Calculated properties

At the r²SCAN+U level, rutile-type CrO2 shows a volume of 9.5 Å³ per atom. As measured, CrO2 (P42/mnm) has a volume of 9.50 Å³/atom (diffraction).
At the DFT (PBE) level, Ba2CuS (space group P-3m1) shows a volume of 34.9 Å³ per atom.